Calculated properties

With r²SCAN+U, we obtain for CuMg24Ni7O32 [P4/mmm] a maximum magnetic moment on an individual atom of 1.64 μB, a magnetisation μ0M of 0.02 T and a lowest energy among non-FM spin configurations, referenced to FM of -140 meV per magnetic atom. Calculations on Zn8Ti7TaF48 [R-3] with r²SCAN0 (remark: the magnetic order is undecided) yield a maximum magnetic moment on an individual atom of 0.25 μB and a magnetisation μ0M of 0.01 T. With r2SCAN meta-GGA, we obtain for Mn2CoB2 [Cmmm] a maximum magnetic moment on an individual atom of 2.72 μB, a magnetisation μ0M of 1.76 T, a magnitude of the spin polarisation P at the Fermi energy of 53 % and a lowest energy among non-FM spin configurations, referenced to FM of 52 meV per magnetic atom. Calculations on V2In [P4/nmm] with r2SCAN meta-GGA yield a maximum magnetic moment on an individual atom of 1.54 μB, a magnetisation μ0M of 0.00 T and a magnitude of the spin polarisation P at the Fermi energy of 0.00 %. Calculations on Ag16Sn7TaTe8S16 [P1] with r²SCAN+rVV10 yield a maximum magnetic moment on an individual atom of 0.30 μB, a magnetisation μ0M of 0.00 T and a lowest energy among non-FM spin configurations, referenced to FM of -6 meV per magnetic atom. With r2SCAN meta-GGA, we obtain for CaMnFeGe2 [I-4m2] a maximum magnetic moment on an individual atom of 3.49 μB, a magnetisation μ0M of 0.00 T, a magnitude of the spin polarisation P at the Fermi energy of 0.00 % and a lowest energy among non-FM spin configurations, referenced to FM of -73 meV per magnetic atom. With r2SCAN meta-GGA, we obtain for Cr3Al2B4 [Immm] a maximum magnetic moment on an individual atom of 1.79 μB, a magnetisation μ0M of 0.00 T, a magnitude of the spin polarisation P at the Fermi energy of 0.00 % and a lowest energy among non-FM spin configurations, referenced to FM of -78 meV per magnetic atom. With r2SCAN meta-GGA, we obtain for Mn5Ir [Cmmm] (remark: the magnetic order is undecided) a maximum magnetic moment on an individual atom of 3.82 μB, a magnetisation μ0M of 0.42 T, a magnitude of the spin polarisation P at the Fermi energy of 15 % and a lowest energy among non-FM spin configurations, referenced to FM of -296 meV per magnetic atom. Measurements on Ba3CoNb2O9 (P-3m1) find an ordered moment of 0.97 μB (for Co, 0.24 K, neutron powder diffraction) and a saturation moment per atom of 0.14 μB (powder, in a saturating field, 0.64 K, high-field VSM). With r²SCAN+U, we obtain for Ba3CoNb2O9 [P-3m1] a maximum magnetic moment on an individual atom of 2.65 μB, a magnetisation μ0M of 0.00 T and a lowest energy among non-FM spin configurations, referenced to FM of -1 meV per magnetic atom. With r2SCAN meta-GGA, we obtain for farringtonite-type MgCo2(PO4)2 a maximum magnetic moment on an individual atom of 2.50 μB, a magnetisation μ0M of 0.00 T and a lowest energy among non-FM spin configurations, referenced to FM of -5 meV per magnetic atom. Calculations on plutonium [I4/mmm] with r2SCAN meta-GGA yield a maximum magnetic moment on an individual atom of 4.87 μB, a magnetisation μ0M of 0.00 T, a magnitude of the spin polarisation P at the Fermi energy of 0.00 % and a lowest energy among non-FM spin configurations, referenced to FM of -113.3 meV per magnetic atom. Calculations on Sc6FeAs2 [P-62m] with r2SCAN meta-GGA yield a maximum magnetic moment on an individual atom of 2.25 μB, a magnetisation μ0M of 0.04 T, a magnitude of the spin polarisation P at the Fermi energy of 38 % and a lowest energy among non-FM spin configurations, referenced to FM of 9 meV per magnetic atom.